Simulation summary

At the rVV10 level, MnS$_{4}$Ta [No. 10] shows a density of states within about 0.4 eV of the Fermi level of 0.462 states/eV per atom, a spin polarisation near the Fermi level of -46.84 %, a highest zone-centre vibration of the computed cell of 366.4 cm⁻¹ and a largest spin moment on one atom of 2.249 μB.

According to optB88-vdW, CaPRu [No. 129] has a density of states within about 0.4 eV of the Fermi level of 0.586 states/eV per atom.

According to r²SCAN+D3(BJ)-ATM, ScMo5 [P4/mmm] has a density of states within about 0.4 eV of the Fermi level of 0.768 states/eV per atom.

According to HSEsol, Al$_{4}$PdPt [No. 123] (remark: doubtful) has a density of states within about 0.4 eV of the Fermi level of 0.342 states/eV per atom.

At the vdW-DF-C09 level, Hf3Rh6Zn2Ga [Immm] shows a density of states within about 0.4 eV of the Fermi level of 0.465 states/eV per atom.

At the DFT (PBEsol) level, WC-type niobium(III) nitride shows a density of states within about 0.4 eV of the Fermi level of 0.158 states/eV per atom, a Drude plasma energy (mean over directions) of 1.653 eV, a Drude plasma energy (in the basal plane) of 1.765 eV, a resistivity times mean free path, ρλ (mean over directions) of 57.03 10⁻¹⁶ Ω m², a resistivity times mean free path, ρλ (in the basal plane) of 51.01 10⁻¹⁶ Ω m² and a resistivity times mean free path, ρλ (along c) of 74.64 10⁻¹⁶ Ω m². Experiment gives NbN (Fm-3m) a plasma energy of 8.89 eV (film, Drude-Lorentz fit to a published dielectric function).

According to OFR2, Zr3Ge3Ta2C2 [Fmmm] has a density of states within about 0.4 eV of the Fermi level of 0.730 states/eV per atom.

According to DFT (PBEsol), NiCuSn2 [P-3m1] has a density of states within about 0.4 eV of the Fermi level of 0.430 states/eV per atom.

According to r2SCAN meta-GGA, Nb$_{2}$PdS$_{4}$Se$_{2}$ [No. 12] has a density of states within about 0.4 eV of the Fermi level of 0.158 states/eV per atom.

At the r²SCAN+SOC level, Ga$_{3}$Si$_{5}$Zr$_{4}$ [No. 8] shows a density of states within about 0.4 eV of the Fermi level of 0.339 states/eV per atom.

At the revTPSS level, AgCu$_{2}$Pt$_{4}$Ti$_{3}$ [No. 47] shows a density of states within about 0.4 eV of the Fermi level of 0.667 states/eV per atom.

At the LAK level, Hf$_{3}$Se$_{5}$Te$_{3}$Ti [No. 156] (external pressure of 4 GPa) shows a density of states within about 0.4 eV of the Fermi level of 0.265 states/eV per atom.